DFT results

| Crystal | Space group | Case | Functional | Remark | Result | measured |
|---|---|---|---|---|---|---|
| ScIn3Ga2N6 | Cm, monoclinic | - | PET-OMAD-S (machine-learned potential) | - | mean atomic volume 13.9 A^3/atom | - |
| germanium monosulfide (11-20) surface | R3m, rhombohedral | 7.5 Å thick film | DFT (PBEsol) | - | calculated electronic band gap 0.87 eV | bulk GeS (orthorhombic layered, Pnma): band gap = 1.69 eV (80 K, optical absorption) |
| Zr2N2O (001) surface | Pnma, orthorhombic | 16.8 Å thick film | PET-MAD-S 1.6 (machine-learned potential) | - | E_surf 2.21 J/m² | - |
| schreibersite (triiron phosphide) | - | neutral iron on the phosphorus site (Fe_P), Fe-rich limit, 32-atom supercell | PET-OMat-S (machine-learned potential) | - | E_f 1.41 eV | - |
| Ga3AlSb4 | Cm, monoclinic | neutral aluminum on the gallium site (Al_Ga) (site 4 of 4), 32-site supercell, all Δμ = 0 relative to the elemental phases | DFT (PBEsol) | - | E_f -0.01 eV | - |
| Zr2Ti2VN5 (010) surface | Imm2, orthorhombic | 4.4 Å thick film | DFT (PBEsol) | - | density of electronic states g(E) within roughly 0.2 eV on either side of the Fermi level 0.613 states/eV per atom; spin polarisation near the Fermi level 3.59 %; highest spin moment of any atom 0.291 Bohr magnetons | - |
| scheelite zirconium germanate | - | neutral missing germanium atom (v_Ge), 24-atom host supercell | DFT-LDA | doubtful | calculated largest E_g near the Fermi energy 3.259 eV | - |
| Sc3InN4 | R-3m, rhombohedral | oxygen replacing nitrogen (O_N) (next to 3 In and 3 Sc), sublattice concentration 1/16 | SevenNet-l3i5 (machine-learned potential) | - | substitutional energy -2.80 eV | - |
| Bi2Sb2As2Se2Te7 | - | nanosheet | DFT (PBEsol) | doubtful | electron affinity (EA) 4.75 eV | - |
| stishovite (SiO2) | P42/mnm | (001) surface, 9.4 Å film | r2SCAN+rVV10 | - | ionization potential 7.04 eV | SiO2 (amorphous): ionisation energy = 9.4 eV |
| CdZnO2 | P3m1, trigonal | - | MACE-MPA-0+D3(BJ) (machine-learned potential) | - | mean atomic volume 14.2 A^3/atom | - |
| rock-salt cadmium oxide (001) surface | - | 12.0 Å thick film | DFT (PBE) | - | density of electronic states g(E) within roughly 0.2 eV on either side of the Fermi level 0.061 states/eV per atom | - |
| Fe2CoNi2 | I4/mmm, tetragonal | - | DFT (PBEsol) | - | density of electronic states g(E) within roughly 0.4 eV on either side of the Fermi level 1.179 states/eV per atom; spin polarisation near the Fermi level -26.20 %; highest spin moment of any atom 2.425 Bohr magnetons | - |
| sodium thallide (001) surface | Fd-3m, cubic | 11.2 Å thick film | DFT (PBEsol) | - | electron work function 2.98 eV | - |
| TiPtGe2 (100) surface | Pmn21, orthorhombic | 7.4 Å thick film | DFT (PBEsol) | - | density of electronic states g(E) within roughly 0.2 eV on either side of the Fermi level 0.703 states/eV per atom | - |
| SrAlGeH | P3m1, trigonal | - | PET-OMAD-S (machine-learned potential) | - | mean atomic volume 18.7 A^3/atom | - |
| 1T-HfS2 | P-3m1 | - | DFT-LDA | - | CBM effective mass 0.52 m0 | - |
| yttrium tantalate | P21, monoclinic | - | MACE-MPA-0 (machine-learned potential) | - | ΔH_f -3.35 eV atom⁻¹ | YTaO4 (M' monoclinic, P2/c): formation enthalpy = -2067 kJ/mol (powder, 298 K, oxide melt solution calorimetry with literature oxide enthalpies) |
| AlGa3N4 (010) surface | Cm, monoclinic | 8.0 Å thick film | HSE06@PBE | - | calculated electronic band gap 3.04 eV | AlGa3N4 (alloy, P63mc): band gap = 3.95 eV (film, 106 nm, 300 K, spectroscopic ellipsometry) |
| Ga2NAs | R3m | (11-20) surface, 3.6 Å film | r2SCAN meta-GGA | doubtful: it includes the strain energy of another functional's geometry | E_surf 0.21 J/m² | - |
| matlockite PbFCl | P4/nmm, tetragonal | - | HSE06@PBE | - | calculated lowest direct band-gap energy E_dir 4.508 eV | band gap = 5.2 eV (single crystal, reflection spectroscopy) |
| ZrVWC2 (11-20) surface | R3m, rhombohedral | 9.3 Å thick film | DFT (PBEsol) | - | electron work function 3.55 eV | - |
| zinc-blende titanium carbide (110) surface | - | 11.6 Å thick film | DFT (PBEsol) | - | ionization potential 3.52 eV | - |
| CoPtGeSi (001) surface | P21, monoclinic | 11.0 Å thick film | MACE-MPA-0 (machine-learned potential) | - | E_surf 0.97 J/m² | - |
| BaSeS3 (001) surface | P21/m, monoclinic | 6.8 Å thick film | RPBE | - | calculated lowest direct band-gap energy E_dir 1.450 eV | - |
| GeSi2N4 (010) surface | P21/m, monoclinic | 4.4 Å thick film | DFT (PBE) | - | electron affinity (EA) 5.10 eV | - |
| In3Al2As2Sb3 (100) surface | Imm2, orthorhombic | 8.9 Å thick film | PBE+D3(BJ) | doubtful: it includes the strain energy of another functional's geometry | E_surf 0.61 J/m² | - |
| gamma titanium aluminide | - | boron replacing aluminum (B_Al), x_B = 12.5% | DFT (PBE) | - | density of electronic states g(E) within roughly 0.4 eV on either side of the Fermi level 0.802 states/eV per atom | - |
| HfTiS4 | P2/m | sheet, 1 layer | DFT-LDA | - | calculated lowest direct band-gap energy E_dir 0.268 eV | - |
| TaNbCo6 | P-6m2 | neutral Co vacancy (site 2 of 2), 24-atom cell | DFT (PBEsol) | - | density of electronic states g(E) within roughly 0.4 eV on either side of the Fermi level 1.137 states/eV per atom | - |
| alpha-GeSe | Pnma | sheet, 1 layer | DFT-LDA | - | electron affinity (EA) 3.69 eV | GeSe (Pnma): electron affinity = 4.27 eV (ionisation energy less the band gap) |
| Na2CdSnTe4 (100) surface | I-42m, tetragonal | 12.3 Å thick film | HSE06@PBE | - | ionization potential 5.85 eV | - |